Simulation summary

| compound | space group | system | expt. | theory | remark | result |
|---|---|---|---|---|---|---|
| marcasite-type As<sub>2</sub>Os | - | +1.5% biaxial (010) strain at constant perpendicular cell length | - | HSE06@PBE | - | theoretical direct gap E<sub>g</sub>,dir 1.486 eV |
| BaCaMgO<sub>8</sub>Si<sub>2</sub>Sr | P3m1 | -1.5% uniaxial strain parallel to [0001] | - | PBE | - | cell parameter a 5.546 Å; lattice constant c 6.874 Å; volumetric mass density 4.294 g/cm3; mean distance to the closest neighbouring atom 1.844 Å; smallest first-neighbour distance of silicon 1.604 Å; longest center-to-vertex distance in the Si coordination polyhedron 1.657 Å |
| PbS<sub>2</sub>Sn | R-3m | - | PbS2Sn (Pnma): optical gap = 1.05 eV | r²SCAN | - | theoretical bandgap 0.00 eV |
| Pb2ZrGeO6 | Amm2 | -3.6% biaxial strain in the (100) plane, other dimensions held | - | HSE06 | - | theoretical direct gap E<sub>g</sub>,dir 3.618 eV |
| SnSi2GeO8 | C2 | +1.2% uniaxial strain along [010] | - | PET-OMat-S (machine-learned potential) | - | cell volume per atom 16.3 Å^3/atom |
| rutile MoO<sub>2</sub> | - | -2% uniaxial strain parallel to [110] | unstrained MoO2 (P42/mnm): volume = 11.02 Å³/atom (diffraction) | MACE-MPA-0 (machine-learned potential) | - | cell volume per atom 12.1 Å^3/atom |
| AlGa<sub>2</sub>InSb<sub>4</sub> | Pmm2 | -1% uniaxial strain parallel to [100] | - | r²SCAN | - | E<sub>strain</sub> 0.756 meV/atom; uniaxial normal stress (compression negative) -0.808 GPa |
| monoclinic Mo3ReS5Se3 | #6 | - | - | PBE+D3(BJ) | - | smallest first-neighbour distance of selenium 2.519 Å; longest center-to-vertex distance in the Se coordination polyhedron 2.546 Å |
| GaInO<sub>4</sub>Zn | R3m | (0001) biaxial strain, ε = +1.5% | GaInO4Zn (amorphous): density = 5.9 g/cm³ (film, X-ray reflectivity) | PBE | - | cell parameter a 3.406 Å; lattice constant c 25.74 Å; volumetric mass density 6.046 g/cm3; mean distance to the closest neighbouring atom 2.014 Å; smallest first-neighbour distance of indium 2.228 Å; longest center-to-vertex distance in the In coordination polyhedron 2.235 Å |
| BaCaFeNbO<sub>6</sub> | F-43m | - | - | PBE | not the ground state | cell volume per atom 13.1 Å^3/atom |
| Ga<sub>2</sub>NP | P-4m2 | - | - | PBEsol | - | cell volume per atom 15.4 Å^3/atom |
| SnSTe | F-43m | on the lattice of MoSTe | - | PW91 | doubtful | average DOS within approximately ±0.4 eV of the Fermi level 0.332 states/eV per atom |
| ordered GaTe<sub>0.5</sub>S<sub>0.5</sub> | R-3m | +1% biaxial (10-10) strain at constant perpendicular cell length | - | PBEsol | - | average DOS within approximately ±0.2 eV of the Fermi level 0.428 states/eV per atom; mean Fermi speed 8.362 10⁵ m/s; E<sub>strain</sub> 1.633 meV/atom; average of the two in-plane principal stresses (tension taken as positive) 1.387 GPa |
| AlTaO4 | P-4m2 | at 16 GPa | - | AM05 | doubtful | CBM effective mass 0.81 m₀ |
| Fe<sub>5</sub>Mn<sub>4</sub>Pt | P4/mmm | - | - | optB88-vdW | - | average DOS within approximately ±0.2 eV of the Fermi level 1.244 states/eV per atom; spin polarisation near the Fermi level 23.04 %; maximum atom-resolved spin moment 2.099 μB |
| ordered Al<sub>0.5</sub>In<sub>0.5</sub>N | R-3m | - | - | PBEsol | - | lowest optical phonon frequency at Γ (imaginary shown as negative) 184.3 cm^-1; average high-frequency dielectric constant 7.355; isotropically averaged refractive index n(λ → ∞) 2.712; birefringence (n<sub>e</sub> − n<sub>o</sub>) 0.128 |